1. orthorhombic InVO4: r²SCAN unit-cell edge length a 5.756 angstrom, b lattice parameter 8.518 angstrom, lattice parameter c 6.661 angstrom, density 4.673 g/cm³, average nearest-neighbour interatomic distance 1.781 angstrom, mean interatomic distance between indium and its 6 nearest neighbouring atoms 2.169 angstrom; vs expt.: a = 5.758, b = 8.53, c = 6.587 Å (powder X-ray diffraction, on the paper's own axes); InVO4 (phase not stated): density = 4.61 g/cm³ (crystalline phase)
2. rhombohedral Li2MgMnF6 in R3: r²SCAN unit-cell edge length a 5.100 angstrom, lattice parameter c 13.89 angstrom
3. orthorhombic Cd2HgSeTe2 in Cmc2_1, Ga_Cd, 25% Ga doping: r²SCAN unit-cell edge length a 13.48 angstrom, b lattice parameter 7.913 angstrom, lattice parameter c 7.440 angstrom, mean distance between the dopant and its 4 nearest neighbours 2.616 angstrom, ΔV_atom/V_atom -0.331 %
4. hexagonal CePd2Zn3 in P6/mmm: PBEsol unit-cell edge length a 5.225 angstrom, lattice parameter c 4.318 angstrom; vs expt.: a = 5.384, c = 4.277 Å (X-ray diffraction)
5. rhombohedral LiCa3SbO6 in R-3c, Sn_Sb, substituted fraction x = 1/4: r²SCAN unit-cell edge length a 9.404 angstrom, lattice parameter c 10.85 angstrom, mean distance between the dopant and its 6 nearest neighbours 2.046 angstrom, ΔV_atom/V_atom 0.560 %
6. monoclinic Pt4Zn3Al in C2/m: PBEsol unit-cell edge length a 5.655 angstrom, b lattice parameter 5.658 angstrom, lattice parameter c 7.558 angstrom
7. tetragonal Tl2HgSnTe4 in I-42m: HSE06 unit-cell edge length a 8.624 angstrom, lattice parameter c 7.286 angstrom, density 7.590 g/cm³, average nearest-neighbour interatomic distance 2.999 angstrom, minimum interatomic distance 2.774 angstrom; vs expt.: a = 8.397 Å
8. cubic W3Mo5 in Im-3m: r²SCAN unit-cell edge length a 6.315 angstrom